PBEsol+D3(BJ) predicts that a sheet of InGaS2 (two layers, parallel, S over In) has a calculated band gap of 1.32 eV.

PBEsol predicts that AlGaCO (R3m) (superlattice period 2 + 2) has a calculated band gap of 0.00 eV.

TPSS gives an isolated sheet of GeSb2Te4 (two monolayers stacked with a 180° twist, tellurium above tellurium) a calculated band gap of 0.00 eV.

r2SCAN+D4 predicts that a sheet of BiSbSTe2 (two layers, turned 180°, Te over Sb) has a calculated band gap of 0.76 eV.

optB86b-vdW gives CdZn3SeSTe2 (P3m1) (1 + 1 superlattice) a calculated band gap of 0.00 eV.

HSEsol predicts that HfTiO4 (Cmmm) (superlattice period 1 + 1) has a calculated band gap of 3.61 eV. Experiment gives HfTiO4 (orthorhombic, Pbcn) an optical gap of 3.42 eV (film, as deposited, indirect allowed transition, XPS Hf:Ti 0.48:0.52, optical absorption).

GW (G₀W₀@PBE) predicts that PdPtAs4 (P-1) (superlattice period 1 + 1) (remark: doubtful: the k-points may have missed a band edge, or a crossing of bands) has a calculated band gap of 0.74 eV.

PBE+D3 predicts that an isolated sheet of InGaSe2 (2L, θ = 180°, Se atop In) has a calculated band gap of 0.97 eV.

PBE+D3(BJ) predicts that WSeS (P-3m1) (4 + 4 superlattice) has a calculated band gap of 0.86 eV. Experiment gives WSeS (P3m1) an optical gap of 1.89 eV (film, 1 layer, 4 K, reflectance contrast and photoluminescence).

PBE gives ZrTaGe2Si2 (P2) (superlattice period 2 + 2) a calculated band gap of 0.00 eV.

PBEsol predicts that CuTaO3 (R-3c) has a calculated band gap of 0.77 eV. Measurements on it find a band gap of 2.23 eV (powder, diffuse reflectance).

PBEsol predicts that LaGaO3 (Pm-3m) has a calculated band gap of 3.32 eV. When LaGaO3 (Pnma) is measured, the band gap is 4.4 eV.

r2SCANh predicts that ScY2GaN4 (R-3m) has a calculated band gap of 1.57 eV.

LDA (VWN) predicts that an isolated sheet of SnS2 has a calculated band gap of 1.39 eV.

r²SCAN gives In6AsPSb4 (P3m1) (superlattice period 1 + 1) a calculated band gap of 0.00 eV.

PBE0@PBE gives CdHg2Zn3Se3S3 (Cm) (1 + 1 superlattice) a calculated band gap of 1.61 eV.

r2SCAN+rVV10 gives an isolated sheet of InTe (2L, θ = 180°, Te atop In) a calculated band gap of 1.23 eV.

PBE gives FeRuSiP (Pm) (1 + 1 superlattice) a calculated band gap of 0.00 eV.

LDA predicts that an isolated sheet of TiSe2 has a calculated band gap of 0.41 eV.

HSE06@PBE gives SrBaHfSnO6 (P4mm) (superlattice period 1 + 1) a calculated band gap of 4.59 eV.

PBE predicts that Co4NiPtCu2 (P2/m) (superlattice period 2 + 2) has a calculated band gap of 0.00 eV.

PBE+D3(BJ) predicts that an isolated sheet of VPO3 (bilayer, parallel stacking, O above subsurface O) (remark: doubtful: the cells may be in different spin or electronic states, so their differences needn't come from the stated change) has a calculated band gap of 0.19 eV.

rev-vdW-DF2 predicts that WSTe (P63mc) has a calculated band gap of 0.51 eV.

HSE06 gives cubic BaTiO3 a calculated band gap of 3.10 eV. As measured, BaTiO3 (Pm-3m) has a band gap of 3.41 eV (thermal gap from high-temperature equilibrium conductivity (above 600 C), conductivity minimum vs PO2).

PBE+D3(BJ) predicts that Cd2Zn2S3Te (Pmm2) has a calculated band gap of 0.52 eV.

GLLB-SC predicts that ferroelectric LiNbO3 (R3c) has a calculated band gap of 6.01 eV. Experiment gives it an optical gap of 3.78 eV.

HSE06@PBE predicts that Li2TaNbO6 (R3) (superlattice period 1 + 1) has a calculated band gap of 5.44 eV.

HSE06 gives an isolated sheet of GeC (bilayer, parallel stacking, C over C) a calculated band gap of 2.13 eV.

r²SCAN gives Ge2SnSiO8 (P1) (superlattice period 1 + 1) a calculated band gap of 3.67 eV.

PBE+D3 gives a sheet of GaS (two layers, turned 180°, S over Ga) a calculated band gap of 2.09 eV.

vdW-DF-cx gives ZrTiCl8 (P-1) (superlattice period 2 + 2) a calculated band gap of 2.46 eV.

PBE gives CsRbSnCl6 (F-43m) (superlattice period 1 + 1) a calculated band gap of 2.60 eV.